Calculated properties

Heusler Ni2NbGa (space group Fm-3m)
functional: PET-OMat (a learned potential that was trained on PBE), at its own relaxed structure and not DFT's
E_form: -0.3 eV atom⁻¹

CrB-type NbB (space group Cmcm)
functional: PBE0
E_form: -1.0 eV atom⁻¹

EuIrGe3 (space group I4mm)
functional: r2SCAN, corrected for spin-orbit coupling
E_form: -0.6 eV atom⁻¹

LiCuVO4 (space group Imma)
functional: r2SCAN+rVV10
E_form: -2.1 eV atom⁻¹

NaV2O4 (space group C2/c)
functional: vdW-DF-cx
E_form: -2.4 eV atom⁻¹

CsSCN (cesium thiocyanate) (space group Pnma)
functional: HSE06
E_form: -0.5 eV atom⁻¹
experiment: formation enthalpy -50 kcal/mol (298 K, thiocyanate)

defect chalcopyrite zinc gallium selenide
functional: PBE0
E_form: -0.8 eV atom⁻¹

Heusler Ru2TiSi, with r2SCAN cell and atomic positions
functional: RPA
remark: from hcp Ti
E_form: -0.9 eV atom⁻¹

KH (potassium hydride) (space group Fm-3m)
functional: SCAN
E_form: -0.3 eV atom⁻¹
experiment: formation enthalpy -57.82 kJ/mol, or -0.2996 eV/atom (B1, 298 K)

Heusler Ru2MnSi (space group Fm-3m)
functional: OFR2
E_form: -0.5 eV atom⁻¹

D022 titanium trialuminide
functional: BEEF-vdW, with its ensemble's spread
E_form: -0.4 eV atom⁻¹
experiment: formation enthalpy -146.4 kJ/mol (DO22, 298 K)

Heusler Ru2TiSn
functional: GGA-PBEsol
E_form: -0.6 eV atom⁻¹

Ni3Sn4 (space group C2/m)
functional: r²SCAN
E_form: -0.2 eV atom⁻¹
experiment: formation enthalpy -177.3 kJ/mol, or -0.2625 eV/atom

CdCl2-type nickel(II) chloride
functional: r²SCAN
E_form: -1.1 eV atom⁻¹
experiment: formation enthalpy -305 kJ/mol (trigonal, 298 K)

Ni3Sn-type Mg3Cd
functional: revPBE
E_form: -0.1 eV atom⁻¹
experiment: formation enthalpy -22.6 kJ/mol for Mg3Cd (298 K)

jadarite NaLiHSiB3O8
functional: BLYP
E_form: -2.4 eV atom⁻¹

PbCuAsS3 (space group Pmn2_1)
functional: r2SCAN-L
E_form: -0.4 eV atom⁻¹

B11 ZrAg (space group P4/nmm)
functional: revTPSS
E_form: -0.1 eV atom⁻¹

BaCoF4 (space group Cmc2_1)
functional: RPBE
E_form: -2.7 eV atom⁻¹

LaCuOSe (lanthanum copper oxyselenide) (space group P4/nmm)
functional: revPBE
E_form: -1.9 eV atom⁻¹

Tm2CdS4 (space group Fd-3m)
functional: BLYP
E_form: -1.8 eV atom⁻¹

Cd12Ge17B8O58 (space group P-4)
functional: optB88-vdW
E_form: -1.9 eV atom⁻¹

Li2GeO3 (lithium metagermanate) (space group Cmc2_1)
functional: HSE06+D3
E_form: -2.1 eV atom⁻¹

LiAlSi2O6 (space group C2/c)
functional: PBE+D3
E_form: -2.8 eV atom⁻¹
experiment: formation enthalpy -3054 kJ/mol (298.15 K, critical compilation of experimental data)

Cs2MgGe3Se8 (space group P2_12_12_1)
functional: AM05
E_form: -0.7 eV atom⁻¹

cotunnite-type PbBr2 (space group Pnma)
functional: HSE06
E_form: -1.0 eV atom⁻¹
experiment: formation enthalpy -66.2 kcal/mol, or -0.957 eV/atom (PbCl2 type, 298 K)

Ca2N (space group R-3m)
functional: r2SCAN+D3
E_form: -0.9 eV atom⁻¹

langasite-type CTGS
functional: r²SCAN
E_form: -2.9 eV atom⁻¹

higher manganese silicide Mn15Si26
functional: rev-vdW-DF2
E_form: -0.4 eV atom⁻¹

Cs2CO3 (space group P21/c)
functional: LDA
E_form: -2.0 eV atom⁻¹
experiment: formation enthalpy -1139.7 kJ/mol (298 K)

monoclinic WO2 (space group P21/c)
functional: RPBE
E_form: -1.7 eV atom⁻¹
experiment: formation enthalpy -1.97 eV/atom (298 K)

TmAu2 (space group I4/mmm)
functional: vdW-DF3-opt2
E_form: -0.9 eV atom⁻¹